Simulation summary

With PET-MAD-S 1.6+D3(BJ) (machine-learned potential), we obtain for C$_6$H$_8$B$_2$O$_4$ (space group No. 2) a mean atomic volume of 8.8 Å^3/atom. Measurements on it find a volume of 9.30 Å³/atom (293 K, diffraction).
Calculations on TiZr$_2$S$_5$Se (space group No. 8) (biaxial ε$_∥$ = -0.75%, (001) plane) with r2SCAN+D3(BJ) yield a largest S–ligand distance in the first coordination shell of 2.574 Å and a perpendicular strain ε$_⊥$ along the (001) normal of 0.522 %.